According to HSE06, BiTaO4 [Pnna] has a lattice parameter along the a axis of 5.658 Å, a b of 11.811 Å and a unit-cell parameter c of 4.988 Å. Experiment gives it a = 5.638, b = 11.773, c = 4.961 Å (diffraction, on the paper's own axes).
According to BLYP, Mn3Al2Si3O12 garnet has a calculated minimum direct energy gap of 2.26 eV.